Simulation summary

Crystal & Symmetry & Theory & Average volume per atom [Å³ per atom] & observed \\
\hline
wurtzite cadmium selenide & P6$_3$mc, #186 & Stillinger-Weber (force field) & 27.7 & volume 28.05 Å³/atom (diffraction) \\